{"formula": "cubic perovskite BaMoO₃", "sg": "Pm-3m", "xc": "HSEsol", "volume [Å^3/atom]": 12.7}
{"formula": "CsCl-type cobalt monosilicide", "case": "-0.5% uniaxial deformation along [001]", "xc": "DFT (PBEsol)", "volume [Å^3/atom]": 10.4}
{"formula": "BaMgNa2V2O8", "sg": "P-3", "xc": "DFT-LDA", "volume [Å^3/atom]": 12.7}
{"formula": "L12 Au₃Cu", "case": "under biaxial strain of -2% in the (110) plane", "measured": "unstrained Au3Cu (Pm-3m): volume = 17.07 Å³/atom (diffraction)", "xc": "EAM (force field)", "volume [Å^3/atom]": 15.2}